First-principles data

With r2SCAN+rVV10, we obtain for HfSe2 in P63/mmc, No. 194 an atomic volume of 25.3 Å^3/atom.
Calculations on a 2D sheet of PtO2 with optB88-vdW yield a calculated smallest direct gap of 2.113 eV.
Calculations on Ti3VO8 in Cmmm, No. 65 (under biaxial strain of -1.2% in the (001) plane) with PBEsol yield a distance from V to its farthest first-shell neighbor of 1.914 Å and a strain along the (001) plane normal of 0.887 %.
With GW (G0W0@PBE), we obtain for Al4Sb3P in P-43m, No. 215 (+2% uniaxial strain parallel to [111]) a calculated band gap of 1.31 eV.
With r2SCAN, we obtain for wurtzite InN in P63mc (-1.5% biaxial strain in the (11-20) plane) (remark: doubtful: so small a gap may close between the k-points) a calculated band gap of 0.09 eV. As measured, unstrained InN (P63mc) has a band gap of 0.68 eV (300 K, direct).
With PBEsol, we obtain for eta-AuSn4 in Ccce, No. 68 an E_f of -0.14 eV atom⁻¹. Experimentally, AuSn4 (η, Aea2) has a formation enthalpy of -38.7 kJ/mol (273 K).
With PBE, we obtain for Co6ZnGeC2 in P4/mmm, No. 123 (under biaxial strain of -1.6% in the (001) plane) an average DOS within approximately ±0.2 eV of the Fermi level of 0.570 states/eV per atom.
With PBEsol, we obtain for zinc-blende AlP in F-43m an atomic volume of 20.4 Å^3/atom.
Calculations on Al4PAs3 in P-43m, No. 215 (-2% uniaxial strain parallel to [001]) with GW (G0W0@PBE) yield a calculated smallest direct gap of 1.741 eV.
With PBE, we obtain for CuMnO2 in P-1, No. 2 an atomic volume of 11.8 Å^3/atom. When CuMnO2 (C2/m) is measured, the volume is 11.38 Å³/atom (diffraction).
Calculations on alpha-WP2 (-1.2% uniaxial strain parallel to [001]) with PET-MAD-S 1.6 (machine-learned potential) yield a strain-induced change in total energy of 2.134 meV per atom and a σ_uniaxial (tensile > 0) of -3.757 GPa.
With PBEsol, we obtain for MoRu2Co in P4/mmm, No. 123 (keeping the NbRu2Co lattice) an average DOS within approximately ±0.2 eV of the Fermi level of 0.895 states/eV per atom, a Fermi velocity averaged over the Fermi surface of 3.905 10⁵ m/s and a highest spin magnetic moment among all atomic sites of 0.000 Bohr magnetons.
With PBEsol, we obtain for Sr2TiCoO6 in P4/mmm, No. 123 (+3% uniaxial strain parallel to [001]) an avg. transverse strain εT of -0.746 %.
With r2SCAN, we obtain for a 2D sheet of Zr2S2SeTe (remark: doubtful) a valence band maximum below the vacuum level of 5.24 eV.
Calculations on CoGeTe2 in C2/m with LDA yield an E_f of 0.01 eV atom⁻¹.
Calculations on Sn5CuO6 in Pm with r2SCAN+D3(BJ) yield an average DOS within approximately ±0.4 eV of the Fermi level of 0.169 states/eV per atom.
With PET-OMat-S (machine-learned potential), we obtain for ZrCrN2 in P-6m2, No. 187 a compression modulus of 185 GPa.
With vdW-DF-C09, we obtain for a 2D sheet of SrSbSe2Br an average DOS within approximately ±0.2 eV of the Fermi level of 0.380 states/eV per atom.
With SCAN, we obtain for VTaC2 in R-3m, No. 166 (under biaxial strain of +3% in the (10-10) plane) an average DOS within approximately ±0.2 eV of the Fermi level of 0.433 states/eV per atom and a Fermi velocity averaged over the Fermi surface of 4.665 10⁵ m/s.
Calculations on Pb2BiTaS6 in C2/m, No. 12 with PBE yield a hole conductivity effective mass (directional harmonic mean) of 0.426 m_e.
With PBE, we obtain for AgCo2Ni in Pmm2, No. 25 (keeping the RhCo2Ni lattice) an average distance from each atom to its closest neighbor of 2.473 Å and an average of the 12 shortest interatomic distances from the Ag site of 2.584 Å.
Calculations on wurtzite CdSe in P63mc, No. 186 with PBEsol yield a lowest optical-branch frequency at the BZ center (negative for an imaginary mode) of 30.82 1/cm.
Calculations on TiO2 in Fm-3m, No. 225 (keeping the ZrO2 lattice) with PBE yield a lowest optical-branch frequency at the BZ center (negative for an imaginary mode) of -263.6 1/cm, a relative permittivity εr (electronic contribution, averaged over directions) of 11.21, an isotropically averaged refractive index n(λ → ∞) of 3.349 and a refractive index difference ne − no of 0.000. In the lab, unstrained TiO2 (anatase, I41/amd) shows a refractive index of 2.524 (at 589 nm, mean of principal indices). In the lab, unstrained TiO2 (phase not stated) shows a size of the birefringence of 0.287 (single crystal). In the lab, unstrained TiO2 (rutile, P42/mnm) shows an electronic permittivity of 7.37 (weighted mean over directions).
Calculations on Pb6SeTe5 in P2/m, No. 10 (applied [100]–[001] shear of +3%) with PBE yield an effective mass of electrons of 0.13 m_e.